Calculated properties

## half-Heusler titanium nickel stannide
RPBE results
elastic constant C33: 206 GPa
elastic constant C44: 62.9 GPa
elastic constant C66: 62.9 GPa

## B1 hafnium(IV) carbide
BLYP results
elastic constant C33: 451 GPa
elastic constant C44: 169 GPa
elastic constant C66: 169 GPa
lab value: C44 180 GPa

## alpha-quartz-type GaAsO4 in P3121
r2SCAN results
elastic constant C33: 97.6 GPa
elastic constant C44: 29.5 GPa
elastic constant C66: 16.8 GPa
lab value: C33 103.5 GPa (single crystal, Brillouin spectroscopy), C44 30.7 GPa (single crystal, Brillouin spectroscopy), C66 19.1 GPa (by Brillouin spectroscopy, on a single crystal)

## gallium monophosphide
PBE0 results
elastic constant C33: 143 GPa
elastic constant C44: 73.4 GPa
elastic constant C66: 73.4 GPa
lab value: C44 70.5 GPa (cubic, single crystal)